Computed values

BaCaRu2O6 in Imm2 by HSEsol => net magnetic moment μ 0.40 μB per atom
TiMn2 in P63/mmc, +1.2% (0001) biaxial strain by GGA-PBEsol => net magnetic moment μ 0.17 μB per atom
Fe11Ni in P-6m2 by GGA-PBE (remark: doubtful) => net magnetic moment μ 0.22 μB per atom
Co2Ni3Cu2 in Cm, +1.6% uniaxial strain along [001] by GGA-PBEsol => net magnetic moment μ 0.68 μB per atom
Cs2RbFeF5 in P4/mbm by PBE+U => net magnetic moment μ 0.44 μB per atom
Sc2BiNiO6 in R3 by GGA-PBEsol => net magnetic moment μ 0.10 μB per atom
CeAuSn in P63mc by GGA-PBEsol => net magnetic moment μ 0.33 μB per atom
Gd2CuO4 in I4/mmm, uniaxial strain ε = -1% along [001] by GGA-PBE => net magnetic moment μ 2.00 μB per atom
Na3FeP2O8 in C2/c by PBE+U => net magnetic moment μ 0.36 μB per atom [lab value: saturation moment per atom = 0.375 μB (powder, in a saturating field, 1.4 K, pulsed-field magnetisation to 50 T)]
TaW2ReSe8 in Pmm2, uniaxial strain ε = +0.8% along [001] by GGA-PBE => net magnetic moment μ 0.00 μB per atom
tetragonal rutile VO2, -1.6% (100) biaxial strain by GGA-PBEsol => net magnetic moment μ 0.31 μB per atom
ReSnS2Se2 in P3m1 by LDA => net magnetic moment μ 0.13 μB per atom